[HSEsol] Mo2CrS2Se4 [#156], -3% biaxial strain in the (0001) plane, other dimensions held (remark: not the ground state; doubtful): computed min. direct gap = 0.173 eV
[DFT (PBEsol)] Ag2CdGeSe3Te [#8]: compression modulus = 51 GPa
[HSE12s] CdHf3N4 [#221]: computed E_g = 0.00 eV
[HSE06+D3] 2H-WSe2, +3.6% shear strain between [11-20] and [1-100] (remark: without LO-TO splitting): ω_max(Γ) = 323 cm⁻¹; vs measured: unstrained WSe2 (P63/mmc): highest zone-centre phonon 310 cm⁻¹ (resonant Raman scattering)
[HSE12s] MgZn3Se4 [#38]: computed E_g = 2.84 eV
[DFT (r2SCAN)] ZrSi [Fm-3m]: ΔE_f = -0.76 eV/atom; vs measured: ZrSi (phase not stated): formation enthalpy -35 kcal/mol (298 K)
[hybrid DFT (HSE06)] Ti6PtAl [#200]: ΔE_f = -0.46 eV/atom
[r2SCAN+SOC] Cu2IrAg [#123]: ΔE_f = 0.16 eV/atom
[r2SCAN+D3(BJ)] chalcopyrite CuBSe2, +0.5% biaxial strain in the (001) plane: lowest zone-center optical phonon frequency (negative if imaginary) = 76.89 cm⁻¹, average electronic part of the relative permittivity = 8.810, n_avg (long-wavelength limit, mean over directions) = 2.968
[DFT (PBEsol)] BaCaSn [P4/nmm] (remark: without LO-TO splitting): ω_max(Γ) = 195 cm⁻¹
[r2SCAN+SOC] Na2CuSnCl6 [#146]: electronic DOS in a window of about ±0.2 eV centered on the Fermi energy = 0.203 states/eV per atom
[r2SCAN+D3(BJ)] WVS3Se [#156]: average volume per atom = 18.3 Å^3/atom
[MACE-MPA-0 (machine-learned potential)] GdGaO3 [#161]: average volume per atom = 11.7 Å^3/atom
[hybrid DFT (HSE06)] CsCl-type BaTe, -0.5% biaxial strain in the (001) plane: computed min. direct gap = 1.698 eV
[MACE-MPA-0 (machine-learned potential)] Pd2Cu2Sn [#107], on the lattice of Au2Cu2Sn (remark: without LO-TO splitting): ω_max(Γ) = 141 cm⁻¹
[DFT (PBEsol)] Mg5ZnS2Te4 [#156]: lowest zone-center optical phonon frequency (negative if imaginary) = 21.94 cm⁻¹, average electronic part of the relative permittivity = 5.707, n_avg (long-wavelength limit, mean over directions) = 2.389